DFT results

hexagonal WMoS$_4$ (space group #187), $\mathrm{Fe_{Mo}}$, site fraction 1/4 / PBE+D3(BJ) (remark: doubtful) / net spin moment of the cell: 2.003 μB
rutile GeO$_2$(001) (space group #136), 4.3 Å thick layer / PBEsol / ionization potential: 6.88 eV
Au(111), 7.1 Å thick layer / PBEsol / work function: 5.30 eV [expt.: work function = 5.26 eV (fcc, single crystal, (111) face)]
trigonal ScCuTe$_2$ (space group #156) / r2SCAN / lattice constant a: 4.213 Å / lattice constant c: 6.771 Å / density: 5.803 g/cm³ / mean distance to the nearest neighbour: 2.654 Å / shortest distance between two atoms: 2.570 Å
trigonal Ga$_6$AsP$_2$Sb$_3$(10$\bar{1}$0) (space group #157), 6.2 Å thick layer / PBE / mean distance to the nearest neighbour: 2.454 Å / distance between the film's outermost nuclei: 4.937 Å / shortest distance between two atoms: 2.336 Å
tetragonal BaSrZrTiO$_6$ (space group #84), substitutional vanadium on the Zr site, site fraction 1/4 / r2SCAN / calculated widest gap near the Fermi level: 1.146 eV / calculated gap between filled and empty levels: 0.951 eV
wurtzite GaSb(11$\bar{2}$0) (space group #186), 8.5 Å thick layer / PBE+D3 / calculated band gap: 0.96 eV [expt.: GaSb (P63mc): band gap = 0.84 eV (nanostructure, monochromated valence EELS onset)]
Sb4Sn3Ge5 (space group P2) / PET-OMAD-S (machine-learned potential) / volume: 23.7 Å³ per atom